Simulation summary

As2GeZn [#115] by PET-OMAD-S (machine-learned potential) -> volume 22.5 Å³/atom; vs experiment: As2GeZn (I-42d): volume 22.40 Å³/atom (diffraction)
Fe3RuSi4 [#146], (0001) in-plane biaxial strain of -0.5% by PET-OMat-S (machine-learned potential) -> lowest optical phonon at the zone centre (negative if imaginary) 184.0 cm⁻¹
CsP2V2 [#139] by DFT (PBE) -> density of states within about 0.2 eV of the Fermi level 0.861 states/eV per atom
Cd5SSe2Te2 [#160], +1% [0001] uniaxial strain, lateral dimensions fixed by DFT (PBE) (remark: doubtful: the gap is so narrow that the bands may be crossed or inverted) -> computed band gap 0.02 eV
Na [#229] by DFT (PBEsol) -> volume 36.3 Å³/atom; vs experiment: volume 37.71 Å³/atom (5 K, diffraction)
Al2BiP [#160] by SCAN (remark: doubtful) -> density of states within about 0.2 eV of the Fermi level 0.021 states/eV per atom
GeO7SnY2 [#8] by MACE-MPA-0 (machine-learned potential) -> volume 15.4 Å³/atom
C3HfV4 [#194], under uniaxial strain of -2% in the [0001] direction by DFT (PBEsol) -> density of states within about 0.4 eV of the Fermi level 0.701 states/eV per atom, energy relative to the unstrained cell 4.616 meV/atom, uniaxial stress, positive in tension -6.605 GPa
GdIr2KS6 [#123] by PET-OMat-S (machine-learned potential) -> volume 20.4 Å³/atom
CaGa2 [Fd-3m] by SCAN -> volume 20.3 Å³/atom
cubic BN by GW (G0W0@PBE) -> computed band gap 6.03 eV; vs experiment: band gap 6.4 eV (zincblende, 300 K)
BiAlSe3 [R3c] by HSE06@PBE -> computed band gap 1.51 eV